Computed values

- CuNi3Dy3 (space group Cmcm): DFT (r2SCAN) shear modulus 22 GPa, Young's modulus 62 GPa
- silicon phosphide (SiP) (space group P6_3/mmc): r²SCAN+rVV10 shear modulus 31 GPa, Young's modulus 75 GPa
- In2IrCa (space group Cmcm): DFT (r2SCAN) shear modulus 28 GPa, Young's modulus 75 GPa
- Ni2PtSi (space group P4/mbm): DFT (r2SCAN) shear modulus 101 GPa, Young's modulus 266 GPa
- half-Heusler SnAuMg (space group F-43m): r²SCAN+rVV10 shear modulus 33 GPa, Young's modulus 87 GPa
- Pd5Al2Si (space group Pbam): DFT (r2SCAN) shear modulus 51 GPa, Young's modulus 139 GPa
- L12 ZnPt3 (space group Pm-3m): DFT (r2SCAN) shear modulus 73 GPa, Young's modulus 198 GPa
- TiAl3-type Pd3V: DFT (r2SCAN) shear modulus 77 GPa, Young's modulus 202 GPa; vs measured: Pd3V (alloy, Fm-3m): shear modulus = 68.5 GPa (ultrasonic sound velocities at 10 MHz)